Computed values

Crystal, Space group, System, measured, Functional, Remark, Result
hexagonal Nb3AlC2, #194, -, -, LDA, -, DOS within ~0.4 eV of E_F 0.304 states/eV per atom
monoclinic Co3Ni2Si10, #12, -, -, r²SCAN, -, DOS within ~0.4 eV of E_F 0.195 states/eV per atom
cubic MgMn, #221, -, -, r²SCAN, -, DOS within ~0.4 eV of E_F 0.393 states/eV per atom; largest atomic spin magnetic moment 4.085 Bohr magnetons
orthorhombic MnFeNi2, #47, -, -, LDA (VWN), -, DOS within ~0.4 eV of E_F 1.067 states/eV per atom; largest atomic spin magnetic moment 2.607 Bohr magnetons
TiCrC2, R-3m, -, -, GGA-PBEsol, doubtful, DOS within ~0.4 eV of E_F 0.597 states/eV per atom
μ-Nb6Co7, R-3m, -, -, GGA-PBEsol, -, DOS within ~0.4 eV of E_F 1.264 states/eV per atom; spin polarisation near the Fermi level -2.26 %; largest atomic spin magnetic moment 0.603 Bohr magnetons
cubic Cu4Zn4AsP3, #215, +3% biaxial strain in the (001) plane, -, GGA-PBE, -, DOS within ~0.4 eV of E_F 0.110 states/eV per atom; avg. in-plane stress (+ = tension) 2.509 GPa
hexagonal RhCo3, #187, -, -, r2SCAN+rVV10, -, DOS within ~0.4 eV of E_F 0.911 states/eV per atom; largest atomic spin magnetic moment 1.892 Bohr magnetons
Ta2W2S5Se3, Cm, +4.5% biaxial strain in the (100) plane, -, optB88-vdW, -, DOS within ~0.4 eV of E_F 0.396 states/eV per atom; E(ε) − E(0) 57.73 meV/atom; avg. in-plane stress (+ = tension) 9.437 GPa
hexagonal Mo4CP2, #189, on the lattice of V4CP2, -, SCAN, -, DOS within ~0.4 eV of E_F 0.546 states/eV per atom
tetragonal HfVN2, #123, no spin, -, GGA-PBE, -, DOS within ~0.4 eV of E_F 0.726 states/eV per atom
cubic NiS, #225, -, -, revTPSS, -, DOS within ~0.4 eV of E_F 0.683 states/eV per atom
CuCr2S4, Fd-3m, at 1.5 GPa, -, LDA, -, DOS within ~0.4 eV of E_F 0.502 states/eV per atom; spin polarisation near the Fermi level 70.23 %; largest atomic spin magnetic moment 2.551 Bohr magnetons
tetragonal ZrTaCu2, #99, at 2 GPa, -, GGA-PBE, -, DOS within ~0.4 eV of E_F 0.870 states/eV per atom
VAl5, R-3c, +2% biaxial strain in the (0001) plane, -, GGA-PBE, -, DOS within ~0.4 eV of E_F 0.376 states/eV per atom; E(ε) − E(0) 7.188 meV/atom; avg. in-plane stress (+ = tension) 3.526 GPa
orthorhombic SnO2, #60, on the lattice of PbO2, "unstrained SnO2 (P42/mnm): shear modulus = 101 GPa (single crystal, Voigt-Reuss-Hill average of ultrasonic elastic constants), Young's modulus = 263 GPa (298 K), transverse speed of sound = 3.809 km/s (single crystal, Voigt-Reuss-Hill average of ultrasonic elastic constants); unstrained SnO2 (cassiterite, P42/mnm): longitudinal speed of sound = 6.95 km/s (mean value for mineral); unstrained SnO2 (rutile, P42/mnm): Poisson's ratio = 0.294 (298 K, Hill average from single-crystal constants, ultrasonic pulse)", GGA-PBEsol, -, DOS within ~0.4 eV of E_F 0.434 states/eV per atom; polycrystalline shear modulus in the Voigt-Reuss-Hill approximation 64.11 GPa; Young's modulus (Voigt–Reuss–Hill average) 153.2 GPa; ν_VRH 0.195; longitudinal sound speed in the polycrystalline material 5.276 km/s; polycrystalline transverse sound velocity 3.249 km/s
monoclinic MnFe2Ni3, #12, -, -, r²SCAN, -, DOS within ~0.4 eV of E_F 0.633 states/eV per atom; spin polarisation near the Fermi level -46.41 %; largest atomic spin magnetic moment 3.382 Bohr magnetons
hexagonal FeSb, #194, spins ferromagnetic, -, BLYP, -, DOS within ~0.4 eV of E_F 1.232 states/eV per atom; spin polarisation near the Fermi level -51.11 %; largest atomic spin magnetic moment 2.092 Bohr magnetons
Ni2HgSn, P-6m2, -, -, GGA-PBEsol, -, DOS within ~0.4 eV of E_F 0.598 states/eV per atom
trigonal Cr2MnP3, #164, on the lattice of Cr2MnAs3, -, SCAN, -, DOS within ~0.4 eV of E_F 0.442 states/eV per atom; spin polarisation near the Fermi level 28.49 %; largest atomic spin magnetic moment 3.432 Bohr magnetons
orthorhombic SrHfFe2Ga10, #47, -, -, GGA-PBE, -, DOS within ~0.4 eV of E_F 0.471 states/eV per atom
Nb3WO8, C2/m, +0.75% uniaxial strain along [010], -, GGA-PBEsol, "doubtful: the average over energy may be far from the value at the Fermi level itself, and can even change the other way", DOS within ~0.4 eV of E_F 0.457 states/eV per atom
Hf2Ti3VN6, Cm, +0.5% uniaxial strain along [001], -, GGA-PBE, -, DOS within ~0.4 eV of E_F 0.402 states/eV per atom
monoclinic RuWTi2O8, #8, -, -, LDA, -, DOS within ~0.4 eV of E_F 0.227 states/eV per atom